DFT results

formula, symmetry, system, method, remark, result, experimental value
CaNi₄Si₆(001) slab, I4̄2m, 12.6 Å thick film, DFT-r2SCAN, -, ⟨d_NN⟩ 2.279 Å; z_max − z_min of the slab's atomic positions 11.89 Å; shortest interatomic distance d_min 2.151 Å, -
yttrium tetraboride, P4/mbm, "Y-site Ag, sublattice concentration 1/8", DFT-PBEsol, -, N(E) within ~0.4 eV of E_F 0.137 states/eV per atom, -
FePtPdNi5, Amm2, "Ga substituting for Pt, 1 in 4", optPBE-vdW, -, N(E) within ~0.4 eV of E_F 1.143 states/eV per atom; total spin moment per cell 24.19 Bohr magnetons; maximum site-projected spin moment 2.930 Bohr magnetons, -
C40 tantalum digermanide, -, -, DFT-PBEsol, -, atomic volume 15.8 A^3/atom, volume 15.79 Å³/atom (diffraction)
Co₃Cu₂Ni₂, R3m, "Co-site Al (next to 9 Co and 3 Ni), with 16.7% aluminum", DFT-PBEsol, -, N(E) within ~0.4 eV of E_F 0.982 states/eV per atom; spin polarization near E_F -47.19 %; total spin moment per cell 8.54 Bohr magnetons; maximum site-projected spin moment 1.696 Bohr magnetons, -
AlCo₂Cu₃Ni₆, Immm, -, DFT-PBEsol, -, N(E) within ~0.4 eV of E_F 1.093 states/eV per atom; spin polarization near E_F -48.67 %; maximum site-projected spin moment 1.489 Bohr magnetons; mixing energy relative to Ni₆Cu₅Al and Ni₆Co₅Al in the Immm structure 28.72 meV atom⁻¹, -
Ru₂WZn(110) slab, Fm3̄m, 6.4 Å thick film, r²SCAN+SOC, doubtful, N(E) within ~0.2 eV of E_F 0.828 states/eV per atom, -
Pb₂SSnTe₂, P3̄m1, "S-site P, sublattice concentration 1/4", AM05, doubtful: it includes the strain energy of another functional's geometry, substitution energy 1.29 eV, -
Pd4Au5, I4/mmm, "(100) surface, 8.5 Å film", HISS, -, N(E) within ~0.2 eV of E_F 0.342 states/eV per atom, -
AsIrZr, P31m, "As-site Si (next to 3 Ir and 6 Zr), sublattice concentration 1/9", DFT (LDA), doubtful: it includes the strain energy of another functional's geometry, substitution energy -0.73 eV, -
Ba2WO5, Pnma, "Li substituting for W, 1 in 4", DFT-r2SCAN, -, calculated width of the largest electronic gap close to E_F 2.318 eV; calculated energy gap between occupied and unoccupied states 0.471 eV, "undoped Ba2WO5 (Pnma): band gap 3.9 eV (powder, UV-vis diffuse reflectance)"
Cl₄Cs₂F₂Mn(100) slab, I4/mmm, 6.9 Å thick film, DFT-HSE06, -, EA 5.25 eV, -
Br₃CdTl, Pnma, -, WC, -, calculated min. direct gap 2.785 eV, -
Ir3CuZn4, I4/mmm, "(100) surface, 10.5 Å film", SG4, doubtful: it includes the strain energy of another functional's geometry, surface energy γ 1.96 J m-2, -
RuTa₄, I4/m, -, DFT-PBEsol, -, atomic volume 16.7 A^3/atom, -
AlCu₂(001) slab, Cmcm, 6.4 Å thick film, DFT-PBEsol, -, N(E) within ~0.2 eV of E_F 0.412 states/eV per atom, -
AgCuSiTe₄Zn, I4̄, "Si-site Ga, sublattice concentration 1/4", DFT-r2SCAN, -, unit-cell edge length a 6.062 Å; cell parameter along the c axis 12.32 Å; average bond length at the dopant site (4 nearest neighbors) 2.632 Å; ΔV_atom/V_atom 0.300 %, -
HgMgS₂, -, "(010) slab, approximately 9 Å thick, indexed in the unit cell of the ordered structure", DFT-r2SCAN, -, IP 6.17 eV, -
AlNiS₇Y₃, P6₃, "S-site As (site 3 of 3), sublattice concentration 1/14", DFT-HSE06, -, calculated energy gap between occupied and unoccupied states 1.289 eV; total spin moment per cell 3 Bohr magnetons; maximum site-projected spin moment 1.378 Bohr magnetons, -
KGeH3, Pmn21, "neutral K vacancy, 40-atom cell, from the pure elements", DFT (LDA), doubtful: it includes the strain energy of another functional's geometry, defect formation enthalpy ΔH_f 3.14 eV, -
Ca₃IrSn₃(110) slab, C2/m, 8.4 Å thick film, DFT-HSE06, -, N(E) within ~0.2 eV of E_F 0.296 states/eV per atom, -
Mo₆NbTa, P4/mmm, "Nb-site W, sublattice concentration 1/4", mBEEF, -, N(E) within ~0.4 eV of E_F 0.493 states/eV per atom, -
RbKCdSi, Amm2, -, DFT-r2SCAN, -, calculated density 3.142 g cm⁻³; ⟨d_NN⟩ 3.097 Å; unit-cell edge length a 6.360 Å; lattice constant b 10.75 Å; cell parameter along the c axis 8.195 Å; average distance d_avg from Si to the 2 nearest atoms 2.553 Å, -
Ni₄P₂Sr(100) slab, Cmmm, 9.7 Å thick film, DFT-PBEsol, -, N(E) within ~0.2 eV of E_F 0.774 states/eV per atom, -
HfGeO4, P4/nbm, -, B1WC, -, calculated width of the largest electronic gap close to E_F 5.558 eV; calculated energy gap between occupied and unoccupied states 5.558 eV, -
InSbSe3, P3m1, "sheet, 1 layer", DFT (LDA), doubtful, IP 5.31 eV, -
AsS₆SbSc₂, Pm, -, HSE03, -, calculated bandgap energy 0.96 eV, -
Ta₂VW₃(110) slab, P4/mmm, 8.9 Å thick film, DFT-PBEsol, -, work function 4.83 eV, -
Ga₃InSb₄, Pm, "Ga-site Ge (site 2 of 3), sublattice concentration 1/12", DFT-r2SCAN, doubtful, substitution energy 1.09 eV, -
Al₂BiLaO₆, R32, "Bi-site Pb, sublattice concentration 1/4", DFT-HSE06, -, calculated width of the largest electronic gap close to E_F 2.701 eV; calculated energy gap between occupied and unoccupied states 0.917 eV; total spin moment per cell 1 Bohr magnetons; maximum site-projected spin moment 0.239 Bohr magnetons, -
Ca₄HfN₈Nb₃, R3̄m, -, optB88-vdW, -, N(E) within ~0.4 eV of E_F 0.311 states/eV per atom, -
C₅Hf₄Zr, I4/m, -, HISS, -, N(E) within ~0.2 eV of E_F 0.087 states/eV per atom, -